DFT results

formula; symmetry; system; theory; remark; result; observed
cadmium dichloride; R-3m, no. 166; -; r²SCAN+D4; -; formation energy -1.4 eV/atom; formation enthalpy = -389 kJ/mol, or -1.344 eV/atom (298 K)
InGaSSe; P-3m1, no. 164; 2D form, layer count 3; PBE+D3(BJ); -; electron affinity 4.7 eV; -
tetragonal zirconium trialuminide; -; (100) surface plane, 8.0 Å thick film; r²SCAN+D3(BJ); -; density of states within about 0.2 eV of the Fermi level 0.466 states/eV per atom; -
LaRhSi3; I4mm, no. 107; neutral antisite rhodium on the silicon sublattice (Rh_Si) (5-fold site), periodic cell with 25 atoms; r²SCAN; -; "mean outward shift of the defect site's first shell of neighbours 0.058 Å; largest shift of a host atom 0.082 Å"; -
SnMgO2; Aem2, no. 39; -; GLLB-SC; -; electron effective mass 0.44 m_e; -
Cd5SSe4; Imm2; (100) surface, 8.7 Å film; PBE+D3(BJ); doubtful: it includes the strain energy of another functional's geometry; surface energy 0.5 J/m2; -
PtCuAl4; P4/mmm, no. 123; cobalt replacing copper (Co_Cu), sublattice concentration 1/4; GGA-PBE; doubtful: it includes the strain energy of another functional's geometry; substitution energy -0.4 eV; -
AgIn2; P-3m1, no. 164; (10-11) surface plane, 5.4 Å thick film; MACE-MPA-0 (machine-learned potential); -; surface energy 0.5 J/m2; -
V2PAsS6; Cm, no. 8; 2D form, 1-layer; DFT-LDA; -; "density of states within about 0.2 eV of the Fermi level 0.548 states/eV per atom; spin polarisation near the Fermi level 99.57 %; largest spin moment on one atom 2.107 μB"; -
zinc tin nitride; R3m, no. 160; -; GGA-PBE; -; "lattice constant a 3.423 Å; lattice constant c 16.62 Å; density 6.267 g/cm³; mean distance to the nearest neighbour 2.064 Å; shortest distance between two atoms 2.036 Å"; -
alpha-GeSe; Pnma; sheet, 1 layer; GGA-PBE; doubtful; hole mass (harmonic mean over directions) 0.190 m_e; -
Sn2ZnO3; C2/m; (100) surface, 4.4 Å film; DFT-LDA; -; electron affinity 4.1 eV; -
B27 titanium monosilicide; -; (100) surface plane, 12.9 Å thick film; GGA-PBEsol; -; "mean distance to the nearest neighbour 2.448 Å; distance between the film's outermost nuclei 11.29 Å; shortest distance between two atoms 2.365 Å"; -
MnCo2; P-3m1, no. 164; -; GGA-PBE; -; "density of states within about 0.2 eV of the Fermi level 1.571 states/eV per atom; mean Fermi velocity 2.827 10⁵ m/s"; -
WTaS2Se2; P-6m2, no. 187; gallium replacing tantalum (Ga_Ta), sublattice concentration 1/4; DFT-LDA; doubtful: it includes the strain energy of another functional's geometry; substitution energy 4.0 eV; -
Zn2Al3CrS8; R-3m; -; r²SCAN+rVV10; -; magnetic moment 0.2 μB/atom; -
t-zirconium oxide; -; (100) surface plane, 7.2 Å thick film; HSE06@PBE; -; ionization potential 7.1 eV; -
SnGe2N4; P21/m; -; revPBE; doubtful: it includes the strain energy of another functional's geometry; energy of mixing from Sn3N4 and Ge3N4 in the P63/m structure 31.63 meV/atom; -
thortveitite-type YDS; -; (110) surface plane, 10.8 Å thick film; GGA-PBE; -; electron affinity 2.1 eV; -
WMoSSe3; Pmn21; -; PBE+D3(BJ); doubtful; electron effective mass 0.51 m_e; -
Ni2PClBr2; Pmm2, no. 25; 2D form, layer count 2; DFT-LDA; -; "density of states within about 0.2 eV of the Fermi level 0.931 states/eV per atom; largest spin moment on one atom 0.000 μB"; -
PtSeTe; P3m1; -; optB88-vdW; -; volume 24 Å³/atom; -
MgZnO2; P3m1; (11-20) surface, 8.2 Å film; GGA-PBEsol; -; theoretical smallest direct gap 1.947 eV; MgZnO2 (alloy, P63mc): band gap = 4.5 eV (film)
Cs2Ga2Br3Cl3; Fmm2, no. 42; (110) surface plane, 7.5 Å thick film; HSE; -; theoretical band gap 3.7 eV; -
MgCdPI; P3m1; neutral P-on-I antisite, under -1% of biaxial strain in the (0001) plane (on the ordered crystal's own axes), 36-atom cell, from the pure elements; r²SCAN; doubtful: it includes the strain energy of another functional's geometry; formation energy 1.6 eV; -
K4Se5S; Cm; -; PET-MAD-S 1.6 (machine-learned potential); -; bulk modulus 17 GPa; -
WSSe; P-3m1, no. 164; 2D form, layer count 4; DFT-LDA; -; theoretical smallest direct gap 1.647 eV; WSSe (alloy, P63/mmc): optical gap = 1.77 eV (1 layer, micro-photoluminescence peak)
RbKSn₂O₃; R3̄m; neutral K antisite on the Rb site, under +1% of biaxial strain in the (0001) plane (on the ordered crystal's own axes), 28-atom cell, from the pure elements; RPBE; doubtful: it includes the strain energy of another functional's geometry; formation energy -0.2 eV; -
TaWN2; Pmm2, no. 25; carbon replacing nitrogen (C_N) (next to 4 Ta and 2 W), sublattice concentration 1/16; GGA-PBEsol; -; density of states within about 0.4 eV of the Fermi level 0.357 states/eV per atom; -
CoCuAl; F-43m, no. 216; -; GGA-PBEsol; -; lattice constant a 5.464 Å; -
BN; P-6m2; sheet, 1 layer; optB88-vdW; -; electron affinity 1.2 eV; BN (cubic, F-43m): electron affinity = -0.3 eV
AgNO2; Imm2; sheet, 2 layers; DFT-LDA; -; cleavage energy 0.7 J/m2; -